Calculated properties

formula; symmetry; measured; functional; theoretical energy gap [eV]
Cu3TiZr2; R-3m, rhombohedral; -; r2SCAN; 0.0
Ba2H6Si; P3m1, trigonal; -; r2SCAN; 1.7
calcium thiocyanate; P-421m, tetragonal; -; HSE06; 4.3
CaSnP2Se6; R3; -; HSE06; 2.2
Cd2S4Si; I-42m, tetragonal; -; HSE06; 3.2
ordered Cd0.5Zn0.5As2; F222, orthorhombic; -; HSE06 with spin-orbit coupling; 1.1
cesium octahydrotriborate; Cmc21, orthorhombic; -; HSE06; 7.3
CdCl2Ga2Ge2Te2; P-3m1, trigonal; -; r2SCAN+D4; 1.0
bismuth dioxide; C2/c, monoclinic; band gap 2.0 eV (powder); HSE06; 2.4
Hg3STe2; Imm2, orthorhombic; -; HSE06; 0.0
AgMg2P3Sr2; P63/mmc, hexagonal; -; HSE06; 0.9
I2OSSc2; P21/m, monoclinic; -; HSE06; 2.8